Simulation summary

[GGA-PBEsol] ScAuSn (P63/mmc) (remark: without LO-TO splitting): top zone-centre optical mode = 220 1/cm
[r²SCAN] brownmillerite In2Sr2O5, +1.6% biaxial strain in the (100) plane: elastic strain energy = 3.750 meV per atom, average in-plane stress (tensile positive) = 2.542 GPa
[r²SCAN] Zn2Cu2Sr3As4 (P-3m1): volume per atom = 22 Å³/atom
[r²SCAN] foordite Nb2SnO6: volume per atom = 13 Å³/atom [expt.: volume = 12.87 Å³/atom (diffraction)]